DFT results

Al₁₉Ni₅Y₃ [Cmcm, orthorhombic] | r²SCAN | volume 16 Å³/atom
In₂BaSb [P4mm, tetragonal] | r2SCAN+rVV10 | volume 33 Å³/atom
In₃Cu₂RhMg₃ [P6̄2m, hexagonal] | r²SCAN | volume 18 Å³/atom
Ca3Si4 [P63/m] | r²SCAN | volume 22 Å³/atom
LaMgAu4Zn2 [R-3m] | r²SCAN | volume 20 Å³/atom
AlVB₄ [P6/mmm, hexagonal] | r²SCAN | volume 8 Å³/atom
Cs₂SiOSe₂ [C2/m, monoclinic] | r2SCAN+rVV10 | volume 33 Å³/atom
NiSeCl [Pmmn, orthorhombic] | r2SCAN+rVV10 | volume 19 Å³/atom
Rh₃ZrSc₂ [P4/mmm, tetragonal] | r²SCAN | volume 17 Å³/atom
Pd₁₂La₄Ge [Im3̄m, cubic] | r²SCAN | volume 19 Å³/atom
MnSr₃N₃ [Cmcm, orthorhombic] | r²SCAN | volume 18 Å³/atom
Zn₂PbRb₂S₄ [C2/m, monoclinic] | r2SCAN+rVV10 | volume 26 Å³/atom
Ru₃CoSc₂ [R3̄m, rhombohedral] | r²SCAN | volume 16 Å³/atom
Rb2NaCrCl6 [Fm-3m] | r2SCAN+U+rVV10 | volume 25 Å³/atom
HfTi3C2S2 [P3m1] | r²SCAN | volume 13 Å³/atom
Fe₃AsN [I4/mcm, tetragonal] | r²SCAN | volume 12 Å³/atom
Tb₂SmK₃Te₆ [C2/m, monoclinic] | r2SCAN+rVV10 | volume 35 Å³/atom
Sc₂Br₃Cl [C2/m, monoclinic] | r2SCAN+rVV10 | volume 26 Å³/atom
ZnPd₉Zr₂ [P4/mmm, tetragonal] | r²SCAN | volume 16 Å³/atom
TiPt7 [I4/mmm] | r²SCAN | volume 15 Å³/atom
Mg₄BaSi₂ [Cmmm, orthorhombic] | r²SCAN | volume 24 Å³/atom
Hf6FeP2 [P-62m] | r²SCAN | volume 18 Å³/atom
Cu₃PdLa₂ [Fmmm, orthorhombic] | r²SCAN | volume 21 Å³/atom
Lu₂CuS₂O₁₄Te₂ [P1̄, triclinic] | r²SCAN | volume 14 Å³/atom; vs observed: volume 13.99 Å³/atom (298 K, diffraction)